Computed values

monoclinic Ho2Sc3Se2S4 (C2/m)
functional: revTPSS
cell volume per atom: 21.0 Å3/atom

triclinic Ba7Sr2Si12O15(CN2)6N8 (P1)
functional: PBE0
cell volume per atom: 15.3 Å3/atom

tetragonal Nb5GeSb2 (I4/mcm)
functional: r²SCAN+rVV10
cell volume per atom: 18.1 Å3/atom

hexagonal Re3Ni (P63/mmc)
functional: r2SCAN meta-GGA
cell volume per atom: 13.6 Å3/atom

tetragonal ScTiH4 (P4/mmm)
functional: r²SCAN+rVV10
cell volume per atom: 8.0 Å3/atom

B1 lanthanum nitride
functional: r2SCAN meta-GGA
cell volume per atom: 18.7 Å3/atom
measured: volume = 18.50 Å³/atom (diffraction)

rhombohedral MgBe2Ti4N6 (R3m)
functional: r2SCAN meta-GGA
cell volume per atom: 8.8 Å3/atom

orthorhombic CsInSb4 (Pnma)
functional: r2SCAN meta-GGA
cell volume per atom: 39.0 Å3/atom

tetragonal BeCdSn2As4 (I-42m)
functional: HSE06+D3
cell volume per atom: 23.9 Å3/atom

triclinic RuAsSe (P-1)
functional: r²SCAN+rVV10
cell volume per atom: 17.6 Å3/atom

orthorhombic Li2Cu (Fmmm)
functional: r2SCAN meta-GGA
cell volume per atom: 15.8 Å3/atom

orthorhombic OsGaAl (Fdd2)
functional: r2SCAN meta-GGA
cell volume per atom: 13.9 Å3/atom

tetragonal GaSbS4 (I-4)
functional: r²SCAN+rVV10
cell volume per atom: 25.1 Å3/atom

rhombohedral ZnSb2Te (R3m)
functional: HSE06 hybrid DFT
cell volume per atom: 31.7 Å3/atom

cubic NaAc3GeTe3 (Pm-3m)
functional: r²SCAN+rVV10
cell volume per atom: 36.2 Å3/atom

tetragonal ReGaGe (I4mm)
functional: r²SCAN+rVV10
cell volume per atom: 14.3 Å3/atom

triclinic K7Ba5Cu7O12 (P-1)
functional: r²SCAN+U
cell volume per atom: 19.7 Å3/atom

tetragonal ScTi4N5 (I4/mmm)
functional: r2SCAN meta-GGA
cell volume per atom: 9.8 Å3/atom

monoclinic Tl2VO3 (Pm)
functional: r²SCAN+U
cell volume per atom: 19.4 Å3/atom

monoclinic V2O4F (C2/m)
functional: r²SCAN+U+rVV10
cell volume per atom: 12.9 Å3/atom

Cu4CoTa3O12 (R3)
functional: r²SCAN+U
cell volume per atom: 10.8 Å3/atom

tetragonal CaLaMg2Au3Te2 (P4/nmm)
functional: r2SCAN meta-GGA
cell volume per atom: 24.9 Å3/atom

LiYMgWN4 (Pc)
functional: GGA-PBEsol
cell volume per atom: 13.4 Å3/atom

LiZr3TaN6 (C2)
functional: r2SCAN meta-GGA
cell volume per atom: 12.4 Å3/atom

monoclinic InSb2SeS3Cl (P2/m)
functional: r²SCAN+rVV10
cell volume per atom: 23.3 Å3/atom

delafossite LuAgO2
functional: r²SCANh
cell volume per atom: 15.6 Å3/atom

NiAs-type VTe (P63/mmc)
functional: r2SCAN meta-GGA
cell volume per atom: 23.1 Å3/atom
measured: volume = 20.61 Å³/atom (diffraction)

hexagonal Zr3O (P6322)
functional: r2SCAN meta-GGA
cell volume per atom: 17.9 Å3/atom
measured: Zr3O (R-3c): volume = 17.83 Å³/atom (diffraction)

monoclinic HfCu (Cm)
functional: r2SCAN meta-GGA
cell volume per atom: 16.8 Å3/atom

orthorhombic PdPtSe2 (Pmmm)
functional: vdW-DF-cx
cell volume per atom: 21.5 Å3/atom

cadmium tin phosphide chalcopyrite
functional: r²SCAN+rVV10
cell volume per atom: 25.2 Å3/atom

tetragonal Ti3SnO8 (P-4m2)
functional: HSE06 hybrid DFT
cell volume per atom: 11.9 Å3/atom